Computed values

Nb, external pressure of 15 GPa
functional: PBEsol
mean atomic volume: 16.3 A^3/atom
experiment: Nb (Im-3m) at ambient pressure: volume = 18.07 Å³/atom (diffraction)